crystal & symmetry & case & lab value & theory & remark & result \\
\hline
TaW2Al5 & P4/mmm & - & - & PET-MAD-S 1.6 (machine-learned potential) & - & wavenumber of the lowest-lying optical phonon at the Brillouin zone centre (negative if imaginary) 73.17 cm-1 \\
rhombohedral HgIn₄Sb₄Se & R3m, rhombohedral & -0.8% strain applied along the [11-20] axis & - & SOGGA & - & theoretical bandgap 0.00 eV \\
NaLi2AgI4 & Ama2 & - & - & GGA-PBEsol & - & formation energy -1.10 eV per atom \\
cubic double perovskite Pb₂ScNbO₆ & - & - & - & LDA & - & m_e* 0.26 m_e \\
Ge2Si3C7 & Amm2 & - & - & r2SCAN+rVV10 & - & formation energy 0.96 eV per atom \\
monoclinic Cs₂CaMn₂Te₄ & C2/m, monoclinic & - & - & r²SCAN & not the ground state & formation energy -1.20 eV per atom \\
monoclinic Na₂ScBiSe₂S₂ & P2/m, monoclinic & +1.5% (001) biaxial strain & - & LDA & - & photon energy at which the absorption coefficient reaches 10 μm⁻¹ 2.194 eV; spectral reflectance at 589 nm 37.32 %; refractive index at a wavelength of 589 nm 4.122; 589 nm extinction coefficient 0.260; refractive index at a wavelength of 193 nm 1.152; 193 nm extinction coefficient 1.240 \\
monoclinic C₄H₆N₆O₃ & C2/c, monoclinic & under an applied pressure of 2 GPa & C4H6N6O3 (C2/c): a = 12.844, b = 8.919, c = 6.988 Å (100 K, X-ray diffraction, on the paper's own axes) & HSE06+D3 & - & a 12.45 Å; unit-cell parameter b 8.812 Å; lattice parameter c 6.629 Å; ρ_calc 1.882 g/cm3; mean nearest-neighbour distance 1.144 Å; min. C–1NN distance 1.289 Å \\
tetragonal NaHgPS₄ & I-4, tetragonal & - & - & r2SCANh & - & theoretical lowest direct band-gap energy E_dir 3.492 eV \\
orthorhombic TiTaPt₂AlCu₃ & Pmm2, orthorhombic & -2% (001) biaxial strain & - & BLYP & - & DOS within ~0.2 eV of E_F 0.646 states/eV per atom \\
orthorhombic PtPdSi & Amm2, orthorhombic & -1.5% strain applied along the [100] axis & - & r²SCAN & - & DOS within ~0.2 eV of E_F 0.199 states/eV per atom; strain energy E_s 0.717 meV per atom; uniaxial stress σ (positive in tension) -1.267 GPa \\
monoclinic BiNbO₄ & C2/c, monoclinic & -0.75% (010) biaxial strain & unstrained BiNbO4 (Pnna): band gap = 3.08 eV (powder, diffuse reflectance) & TM & - & theoretical bandgap 2.66 eV \\
1T-ZrTe2 & P-3m1 & -1% uniaxial strain along [11-20] & - & LDA & - & theoretical bandgap 0.00 eV \\
orthorhombic K₂PdF₃Cl & Amm2, orthorhombic & - & - & r²SCAN & - & photon energy at which the absorption coefficient reaches 10 μm⁻¹ 4.540 eV; spectral reflectance at 589 nm 7.388 %; refractive index at a wavelength of 589 nm 1.746; 589 nm extinction coefficient 0.013; 193 nm extinction coefficient 1.372 \\
cubic Mg₄SiGeO₈ & F-43m, cubic & +0.75% (001) biaxial strain & - & HSE & - & theoretical bandgap 5.89 eV \\
trigonal Bi₂GeN₂O₂ & P-3m1, trigonal & - & - & MACE-MPA-0 (machine-learned potential) & - & formation energy -0.20 eV per atom \\
ε-FeSi & P2₁3, cubic & under an applied pressure of 4 GPa & FeSi (P213) at ambient pressure: smallest direct gap = 0.08 eV (single crystal, 4.2 K, infrared reflectivity and THz spectroscopy) & r²SCAN & - & theoretical lowest direct band-gap energy E_dir 0.331 eV \\
orthorhombic MnFe₃ & Pmmn, orthorhombic & - & - & r²SCAN & - & total magnetic moment per atom 2.71 μB per atom \\
monoclinic Fe₂Pd₂Ni₅ & C2/m, monoclinic & - & - & GGA-PBEsol & - & a 10.76 Å; unit-cell parameter b 3.571 Å; lattice parameter c 5.741 Å; ρ_calc 9.801 g/cm3; mean nearest-neighbour distance 2.463 Å; β (conventional cell) 108.3 deg \\
orthorhombic PbCuPt₂O₆ & Cmmm, orthorhombic & with the lattice vectors of PbPdPt₂O₆ & - & HSE & - & max. atomic spin moment m_s 0.667 μ_B \\
orthorhombic SnH₃BrClF & Pnma, orthorhombic & - & - & rVV10 & - & m_h* (harmonic average over directions) 3.033 m_e \\
NbRu2Pt & P4/mmm & - & - & PET-OMat-S (machine-learned potential) & - & V/N 15.1 Å³ per atom \\
tetragonal Au₃Mg & I4/mmm, tetragonal & +2% strain applied along the [001] axis & - & HSE & - & theoretical bandgap 0.00 eV \\
rhombohedral CS₁₄ & R-3m, rhombohedral & - & - & HSE06+D3 & - & m_e* 0.67 m_e \\
orthorhombic C₁₃H₆F₃I₂N & P2₁2₁2₁, orthorhombic & under an applied pressure of 2 GPa & - & rVV10 & - & theoretical bandgap 1.81 eV \\
rhombohedral Bi₃Se₄ & R-3m, rhombohedral & - & - & r2SCAN+rVV10 & - & DOS within ~0.2 eV of E_F 0.382 states/eV per atom; elastic tensor component C11 49.71 GPa; elastic tensor component C12 62.65 GPa; elastic tensor component C13 25.50 GPa; elastic tensor component C33 32.76 GPa; elastic tensor component C44 19.17 GPa \\
orthorhombic Cu₂CdSiS₂Se₂ & Fmm2, orthorhombic & - & - & BLYP+D3 & - & V/N 21.4 Å³ per atom \\
trigonal SrFe₂Se₆ & P-31m, trigonal & under an applied pressure of 1.5 GPa & - & PBEsol+DMFT & doubtful: the cells may differ in a second way, such as a distortion that only some of them made, so their differences needn't come from the stated change & largest local d moment surviving at long times in the paramagnet 0.830 μ_B; highest instantaneous on-site magnetic moment of the d electrons 1.856 μ_B; quasiparticle mass renormalisation 1.871 \\
trigonal Fe₂Pt & P-3m1, trigonal & under an applied pressure of 10 GPa & - & GGA-PBEsol & - & DOS within ~0.2 eV of E_F 1.188 states/eV per atom; electron spin polarization in an energy window around E_F -74.28 %; max. atomic spin moment m_s 2.794 μ_B \\
tetragonal HfCu₂ & I4/mmm, tetragonal & - & - & GGA-PBEsol & - & formation energy -0.13 eV per atom \\
Cs2TlAlCl6 & Fm-3m & - & - & HSE & - & V/N 31.9 Å³ per atom \\
rhombohedral NiB₄ & R-3m, rhombohedral & -1.6% (0001) biaxial strain & - & HSE & - & DOS within ~0.2 eV of E_F 0.095 states/eV per atom; strain energy E_s 5.021 meV per atom; average of the two in-plane principal stresses (tension taken as positive) -6.920 GPa \\